DFT results

Task: estimate the r²SCAN result for NiScLaP2 (P6_3mc) (remark: doubtful: the average over energy may be far from the value at the Fermi level itself, and can even change the other way).
Answer: density of states within about 0.4 eV of the Fermi level 0.201 states/eV per atom

Q: What does GGA-PBEsol give for MnLaGe (P4/nmm)?
A: The density of states within about 0.4 eV of the Fermi level is 0.916 states/eV per atom, the spin polarisation near the Fermi level is -43.90 % and the largest spin moment on one atom is 1.989 μB.
Measurements on it find an ordered moment of 2.41 μB (for Mn, 280 K, neutron powder diffraction).

Q: What does EV93 give for a C_i⁰ center in W3VN4 (Pmm2) (32-atom host supercell)?
A: The density of states within about 0.4 eV of the Fermi level is 0.444 states/eV per atom.

Q: What does GGA-PBEsol give for an Au_Ag center in Al2Ag3La (P6/mmm) (11.1% Au substitution)?
A: The density of states within about 0.4 eV of the Fermi level is 0.566 states/eV per atom.

Q: What does GGA-PBEsol give for CdZn3Ca3 (Imm2)?
A: The density of states within about 0.4 eV of the Fermi level is 0.685 states/eV per atom, the shear modulus (Hill average) is 17.43 GPa, the Young's modulus (Hill average) is 45.23 GPa, the highest zone-centre vibration of the computed cell is 186.4 cm⁻¹, the energy of mixing from Ca3Zn4 and Ca3Cd4 in the Immm structure is 19.04 meV/atom and the Poisson's ratio (Hill average) is 0.297.

Q: What does OFR2 give for a neutral Sc-on-Si antisite (next to 6 Sc and 3 Zr) in ScZrSi (P-62m) (27-atom cell)?
A: The density of states within about 0.4 eV of the Fermi level is 0.968 states/eV per atom.

Q: What does r2SCAN+SOC give for an As_i⁰ center in Pb2AsI (R3m) (28-atom host supercell)?
A: The density of states within about 0.4 eV of the Fermi level is 0.179 states/eV per atom.

Q: What does HSE give for AuTi3C (Cmcm)?
A: The density of states within about 0.4 eV of the Fermi level is 0.480 states/eV per atom.